Simulation summary

Task: estimate the LDA result for the (110) tetragonal PdRu4Si5 surface (P4/mmm, tetragonal) (t_film = 8.3 Å).
Answer: WF 5.15 eV

Q: What does BEEF-vdW give for the (100) surface of Lu2Cu2In (P4/mbm) (7.2 Å film)?
A: The WF is 3.53 eV.

Q: What does PBEsol give for the (11-20) hexagonal AlB4Mg surface (P6/mmm, hexagonal) (t_film = 4.5 Å)?
A: The WF is 4.68 eV.

Q: What does r2SCAN give for the (11-20) rhombohedral AgAl4Ni3 surface (R3m, rhombohedral) (t_film = 6.8 Å) (remark: doubtful)?
A: The WF is 4.17 eV.

Q: What does r2SCAN give for the (110) orthorhombic HfSeTi2 surface (Cmcm, orthorhombic) (t_film = 9.9 Å)?
A: The WF is 3.30 eV.

Task: estimate the r2SCAN result for the (110) tetragonal Ir3Pt surface (P4/mmm, tetragonal) (t_film = 7.7 Å).
Answer: WF 5.63 eV

Q: What does HSE12s give for the (10-10) beta-chromium heminitride surface (t_film = 12.3 Å)?
A: The WF is 4.49 eV.
When Cr2N (P-31m) is measured, the work function is 3.45 eV (film, ion-plasma coating, glow-discharge cleaned, contact potential difference).

Q: What does HSE06 give for a (100) film of W2RuNi (about 8 Å thick ({110} on the underlying tetragonal axes))?
A: The WF is 4.58 eV.

Task: estimate the BLYP result for Ag substituting for Sn in a sheet of SnSe (1 in 18).
Answer: WF 4.05 eV

Task: estimate the rev-vdW-DF2 result for the (100) tetragonal HfPt2ScSr surface (I-4m2, tetragonal) (t_film = 6.8 Å).
Answer: WF 3.60 eV

Task: estimate the LDA result for the (0001) rhombohedral S2Sc3 surface (R-3c, rhombohedral) (t_film = 5.8 Å).
Answer: WF 4.40 eV

Task: estimate the HSE06 result for a (10-10)-cut slab of Ca2InPd4Sn (around 8 angstroms thick, outermost calcium swapped out for magnesium).
Answer: WF 3.81 eV

Task: estimate the PBEsol result for the (110) tetragonal AuIn2Sc3 surface (P4/mmm, tetragonal) (t_film = 9.4 Å).
Answer: WF 3.85 eV

Q: What does optPBE-vdW give for the (11-20) surface of Ta3TiC4 (R-3m) (4.7 Å film)?
A: The WF is 4.32 eV.

Q: What does PBEsol give for the (311) L12 Pt3Ti surface (Pm-3m, cubic) (t_film = 4.7 Å)?
A: The WF is 4.95 eV.
As measured, Pt3Ti (Pm-3m) has a work function of 5.02 eV (single crystal, (111) face, ultraviolet photoelectron spectroscopy).

Task: estimate the r2SCAN result for the (110) tetragonal AgCu4 surface (P4/nmm, tetragonal) (t_film = 7.6 Å) (remark: doubtful: this method may have relaxed the cell to another structure than the given one).
Answer: WF 4.60 eV